Computed values

Calculations on ordered Cs<sub>0.5</sub>K<sub>0.5</sub>HF<sub>2</sub> [I422] ((001) plane strained biaxially by +0.8%) with PET-OMat-S+D3(BJ) (machine-learned potential) yield a V/N of 16.7 Å³ per atom.

Calculations on AlBN<sub>2</sub> [Cm] with DFT-PBEsol yield a V/N of 8.1 Å³ per atom.

Calculations on C<sub>2</sub>K<sub>2</sub>Pt [P-3m1] ((11-20) plane strained biaxially by +4.5%) with DFT-r2SCAN yield a V/N of 25.1 Å³ per atom.

With MACE-MPA-0 (machine-learned potential), we obtain for As<sub>2</sub>BNi<sub>6</sub> [P-62m] a V/N of 11.1 Å³ per atom.

Calculations on NbS<sub>2</sub>Se<sub>6</sub>W<sub>3</sub> [P3m1] ((0001) plane strained biaxially by +2.4%) with GFN1-xTB (tight binding) yield a V/N of 18.7 Å³ per atom.

With MACE-MPA-0 (machine-learned potential), we obtain for CdGdHg [P6<sub>3</sub>/mmc] a V/N of 25.0 Å³ per atom.

With DFT-PBEsol, we obtain for As<sub>2</sub>Ga<sub>2</sub>InSb [P3m1] (+2.4% axial strain in the [1-100] direction) a V/N of 26.8 Å³ per atom.

Calculations on NNbO [I4<sub>1</sub>md] with DFT-PBEsol yield a V/N of 13.0 Å³ per atom. In experiments on NNbO (P21/c), the volume is 10.65 Å³/atom (diffraction).

Calculations on Ca<sub>2</sub>Cl<sub>2</sub>CrO<sub>2</sub> [I4/mmm] with DFT-PBE (remark: not the ground state) yield a V/N of 17.0 Å³ per atom.

With DFT-PBE, we obtain for ordered W<sub>0.5</sub>Mo<sub>0.5</sub>N [P3m1] a V/N of 10.2 Å³ per atom.

With PET-OMat-S (machine-learned potential), we obtain for Al<sub>7</sub>Sn [P4/mmm] a V/N of 18.1 Å³ per atom.

With DFT-PBEsol, we obtain for MnS<sub>8</sub>Ta<sub>4</sub> [P6<sub>3</sub>/mmc] (remark: not the ground state) a V/N of 17.2 Å³ per atom.

Calculations on Co<sub>3</sub>Pd [P4/mmm] with PET-OMat-S (machine-learned potential) yield a V/N of 12.1 Å³ per atom.

With PBE+U, we obtain for CoCrO<sub>4</sub>Zn [Imma] a V/N of 10.3 Å³ per atom.

With r2SCAN+D3(BJ), we obtain for moschelite (HgI) [I4/mmm] (pressure: 2 GPa) a V/N of 32.7 Å³ per atom. In experiments on HgI (I4/mmm) at ambient pressure, the volume is 35.39 Å³/atom (diffraction).

Calculations on Ti2Hf3Nb2C7 [Imm2] (at 20 GPa) with PET-MAD-S 1.6 (machine-learned potential) yield a V/N of 10.7 Å³ per atom.

With PET-OMat-S (machine-learned potential), we obtain for CaLa2FeO6 [R-3] (+1% uniaxial strain along [0001]) a V/N of 13.5 Å³ per atom.

Calculations on Na6SiTe [Pmmm] with PET-OMAD-S (machine-learned potential) yield a V/N of 37.2 Å³ per atom.

Calculations on KScPb2O6 [Amm2] with PW91 yield a V/N of 16.5 Å³ per atom.

With CHGNet 0.3.0 (machine-learned potential), we obtain for O<sub>4</sub>TaTi [P-4m2] (pressure: 4.5 GPa) a V/N of 10.4 Å³ per atom.

Calculations on greenockite (CdS) ((0001) plane strained biaxially by +3%) with DFT (LDA) yield a V/N of 24.3 Å³ per atom. In experiments on unstrained CdS (P63mc), the volume is 25.12 Å³/atom (diffraction).

With DFT-PBE, we obtain for Al<sub>3</sub>CrO<sub>6</sub> [R3] (pressure: 3 GPa) a V/N of 9.0 Å³ per atom.

With GFN1-xTB (tight binding), we obtain for Mo<sub>2</sub>PtS<sub>8</sub>Ti [P3m1] (remark: doubtful: it relaxed to a cell whose proportions differ from the given one's by over 8%) a V/N of 17.3 Å³ per atom.

Calculations on SrInVO4 [I4mm] (at 5 GPa) with DFT-PBEsol yield a V/N of 12.4 Å³ per atom.